Calculated properties

## Zn2HfSiO6 in R3, at 4 GPa
DFT (PBEsol) results
remark: doubtful
hole eff. mass (directional harmonic avg.): 2.908 m0

## Cs₂NaCrF₆ in No. 225
BLYP results
net magnetic moment μ: 0.30 μB per atom

## YHf2TaO8 in I-4
r2SCAN meta-GGA results
hole eff. mass (directional harmonic avg.): 1.881 m0

## ilmenite-type MgGeO₃
PBE+D3(BJ) results
bulk modulus B: 163 GPa
lab value: bulk modulus 195 GPa (ilmenite, diamond-anvil powder XRD)

## Al₃BN₄ in No. 215
DFT (PBEsol) results
remark: without LO-TO splitting
maximum zone-center phonon frequency (no LO-TO splitting): 759 1/cm

## W₂Mo₂S₇Se in No. 6, -1.6% biaxial strain in the (001) plane
GFN1-xTB (tight binding) results
remark: doubtful: it relaxed to a cell whose proportions differ from the given one's by over 8%
electron effective mass m*: 0.89 m0

## AlBN2 in P3m1
rev-vdW-DF2 results
a: 2.786 Å
cell length c: 13.99 Å
ρ: 3.484 g/cm³
mean nearest-neighbour distance: 1.670 Å
shortest Al–neighbor distance in the first coordination shell: 1.803 Å
maximum first-shell bond length around aluminum: 1.888 Å

## tetragonal BaTiO3 in P4mm, +1.5% biaxial strain in the (100) plane
DFT (PBEsol) results
frequency of the lowest Γ-point optical mode (negative values denote imaginary frequencies): -186.2 1/cm
direction-averaged optical dielectric constant: 6.127
directionally averaged long-wavelength refractive index: 2.475
lab value: unstrained BaTiO3 (P4mm): electronic permittivity 5.8 (from n squared), refractive index 2.4 (average index)

## MgO in No. 225
r2SCAN+D3(BJ) results
electron effective mass m*: 0.37 m0

## Hg₂SSe in No. 156
DFT (PBEsol) results
remark: doubtful
elastic stiffness constant C44: 12.12 GPa
νH: 0.383
isotropic aggregate VP: 3.063 km s⁻¹
transverse acoustic velocity vT in polycrystalline form: 1.333 km s⁻¹
elastic-constant Debye temperature TD: 148.9 K

## TaWCN in No. 160, on the lattice of TaNbCN
WC results
density of states N(E) averaged over approximately EF ± 0.2 eV: 0.321 states/eV per atom
⟨vF⟩: 6.604 10⁵ m/s

## Ag in No. 225
DFT-LDA results
remark: doubtful
density of states N(E) averaged over approximately EF ± 0.2 eV: 0.256 states/eV per atom

## PbSiGeC in No. 160
DFT (PBE) results
average volume per atom: 20.6 Å³/atom

## Nb₂CN in No. 139
revPBE results
remark: doubtful: it includes the strain energy of another functional's geometry
energy relative to the ordered P4/nmm structure: -12.77 meV atom⁻¹

## Sc₄AlN₅ in No. 139, at 5 GPa
r2SCAN meta-GGA results
theoretical band gap Eg: 0.39 eV

## Sn₂Ge₂Se₂TeS in No. 6
HSE06@PBE results
theoretical band gap Eg: 0.76 eV

## 2H-BaMnO3 in P63/mmc, -2% biaxial strain in the (10-10) plane
DFT (PBEsol) results
remark: not the ground state
cell length c: 4.755 Å
ρ: 6.069 g/cm³
mean nearest-neighbour distance: 2.077 Å
shortest Mn–neighbor distance in the first coordination shell: 1.899 Å
maximum first-shell bond length around manganese: 1.902 Å
perpendicular strain ε⊥ along the (101̄0) normal: 1.289 %
lab value: unstrained BaMnO3 (2H-BaNiO3 type, P63/mmc): a = 5.699, c = 4.815 Å; unstrained BaMnO3 (β, hexagonal, P63/mmc): density 6.07 g/cm³ (pycnometry)

## PtPdSn₈ in No. 21, +1% uniaxial strain along [100]
PET-OMat-S (machine-learned potential) results
average volume per atom: 25.0 Å³/atom

## δ3-MoN, +6.75% shear strain between [0001] and [1-100]
rVV10 results
remark: doubtful: the cells may differ in a second way, such as a distortion that only some of them made, so their differences needn't come from the stated change
density of states N(E) averaged over approximately EF ± 0.4 eV: 0.423 states/eV per atom

## PtNiSi in No. 216
DFT (PBEsol) results
a: 5.546 Å
ρ: 10.98 g/cm³
mean nearest-neighbour distance: 2.401 Å

## ReFeAs in No. 189
DFT (PBE) results
enthalpy of formation: 0.15 eV atom⁻¹

## Zn₃InAlO₆ in No. 160, -2% biaxial strain in the (0001) plane
DFT-LDA results
average volume per atom: 10.9 Å³/atom

## Si₂CGe in No. 8, -1% biaxial strain in the (001) plane
DFT (PBEsol) results
a: 12.80 Å
unit-cell edge length b: 3.407 Å
cell length c: 8.529 Å
ρ: 3.932 g/cm³
mean nearest-neighbour distance: 2.027 Å
shortest Ge–neighbor distance in the first coordination shell: 2.279 Å

## cubic perovskite KZnF3 in Pm-3m, -1.6% uniaxial strain along [001]
DFT (PBE) results
remark: without LO-TO splitting
maximum zone-center phonon frequency (no LO-TO splitting): 415 1/cm
lab value: unstrained KZnF3 (Pm-3m): highest zone-centre phonon 408.1 cm⁻¹ (single crystal, infrared reflectivity at room temperature)

## Ni₂InAs in No. 31
MACE-MPA-0 (machine-learned potential) results
average volume per atom: 15.5 Å³/atom

## tetradymite-type Sb₂SeTe₂
r2SCAN+D3(BJ) results
average volume per atom: 30.8 Å³/atom
lab value: volume 30.32 Å³/atom (302 K, diffraction)

## Cu₃Co₃Ni₄ in No. 99
MACE-MPA-0 (machine-learned potential) results
remark: without LO-TO splitting
maximum zone-center phonon frequency (no LO-TO splitting): 255 1/cm

## Mo₂Nb₂CN₃ in No. 156, on the lattice of Mo2Ru2CN3
PW91 results
density of states N(E) averaged over approximately EF ± 0.2 eV: 0.334 states/eV per atom

## SrCu2B2O6 in I4/mcm
WC results
remark: not the ground state
enthalpy of formation: -1.98 eV atom⁻¹

## SnSi₁₁ in No. 21, -0.8% biaxial strain in the (001) plane
DFT (PBEsol) results
density of states N(E) averaged over approximately EF ± 0.4 eV: 0.363 states/eV per atom
⟨σ∥⟩ (tension positive): -1.900 GPa

## V₂O₅ in No. 166
DFT (PBE) results
ρ: 2.405 g/cm³
mean nearest-neighbour distance: 1.670 Å
a: 5.805 Å
cell length c: 12.91 Å
mean bond length between the V site and its 5 nearest neighbours: 2.092 Å
lab value: V2O5 (Pmmn): density 3.4 g/cm³ (given as relative density)

## Sn₃GeO₈ in No. 12, -4.5% uniaxial strain along [100], other dimensions held
MACE-MPA-0 (machine-learned potential) results
E_strain: 17.70 meV atom⁻¹
σ_uniaxial (tensile > 0): -10.93 GPa